Computed values

At the HSE06+D3 level, monoclinic Cu2GeS3 (space group Cc) shows a calculated band-gap energy of 1.51 eV. Measurements on it find a band gap of 1.59 eV (exciton photoluminescence).